{"formula": "monoclinic Zn5CuO6", "sg": "No. 8", "xc": "MACE-MPA-0 (machine-learned potential)", "polycrystalline shear modulus in the Voigt-Reuss-Hill approximation [GPa]": 33.63, "modulus of elasticity (Hill average) [GPa]": 92.70}
{"formula": "hexagonal AcN", "sg": "No. 186", "case": "+0.75% equibiaxial strain in (0001)", "xc": "r2SCAN", "ε⊥ (normal to the (0001) plane) [%]": -1.314}
{"formula": "Hg5S3Se2", "sg": "R3m", "xc": "MACE-MPA-0 (machine-learned potential)", "ΔEf [eV/atom]": -0.2}
{"formula": "trigonal Al2InN3", "sg": "No. 156", "case": "+3% [11-20] uniaxial strain, lateral dimensions fixed", "xc": "PET-OMat-S (machine-learned potential)", "remark": "without LO-TO splitting", "highest Γ-point phonon frequency [cm-1]": 746}
{"formula": "hexagonal Sc2CuAuO4", "sg": "No. 187", "case": "at a pressure of 9 GPa", "xc": "PBEsol", "mean atomic volume [Å³/atom]": 12}
{"formula": "CdHgZn2S4", "sg": "P3m1", "case": "on the lattice of MgHgZn2S4", "xc": "HSE06@PBE", "theoretical minimum direct band gap [eV]": 1.656}
{"formula": "orthorhombic Ti3TaSi4", "sg": "No. 47", "xc": "r2SCAN", "unit cell dimension a [angstrom]": 3.580, "b [angstrom]": 4.377, "unit cell dimension c [angstrom]": 7.551, "mass per unit volume [g/cc]": 6.132, "⟨dNN⟩ [angstrom]": 2.595, "distance from tantalum to the closest atom in its first coordination shell [angstrom]": 2.624}
{"formula": "TaNbC2", "sg": "Pmm2", "xc": "PBEsol", "compression modulus [GPa]": 299}
{"formula": "AlFe2B2 MAB phase", "case": "-0.5% equibiaxial strain in (100)", "xc": "PBE", "unit cell dimension a [angstrom]": 2.924, "b [angstrom]": 10.97, "unit cell dimension c [angstrom]": 2.838, "mass per unit volume [g/cc]": 5.850, "⟨dNN⟩ [angstrom]": 2.008, "distance from aluminum to the closest atom in its first coordination shell [angstrom]": 2.263, "expt.": "AlFe2B2 (orthorhombic AlFe2B2 type, Cmmm): a = 2.926, b = 11.025, c = 2.871 Å (300 K, X-ray powder diffraction, on the paper's own axes)"}
{"formula": "trigonal ordered HgS0.25Se0.75", "sg": "No. 156", "case": "-1.2% equibiaxial strain in (0001)", "xc": "PBEsol", "mean atomic volume [Å³/atom]": 28}
{"formula": "monoclinic Ga4TeSeS2", "sg": "No. 6", "xc": "LDA", "isotropic aggregate VS [km s⁻¹]": 1.505, "elastic Debye temperature θD [K]": 172.8}
{"formula": "tetragonal ZnSn3O4", "sg": "No. 99", "xc": "rVV10", "orientationally averaged effective hole mass (harmonic average) [mₑ]": 0.988}
{"formula": "tetragonal PdCoFe2", "sg": "No. 123", "case": "+0.8% [100] uniaxial strain", "xc": "PBE", "magnetic moment per atom [Bohr magnetons per atom]": 1.9}
{"formula": "rock-salt NbC", "case": "+2.4% equibiaxial strain in (001)", "xc": "PET-MAD-S 1.6 (machine-learned potential)", "remark": "without LO-TO splitting", "highest Γ-point phonon frequency [cm-1]": 477, "expt.": "unstrained NbC (Fm-3m): zone-centre TO phonon = 17 THz (zone-centre optical mode, TO and LO not distinguished)"}
{"formula": "WMo3Te8", "sg": "P-6m2", "xc": "HSE06@PBE", "theoretical minimum direct band gap [eV]": 1.473}
{"formula": "ilmenite-type TaLiO3", "xc": "WC", "theoretical minimum direct band gap [eV]": 4.416, "expt.": "TaLiO3 (R3c): smallest direct gap = 4.9 eV (298 K)"}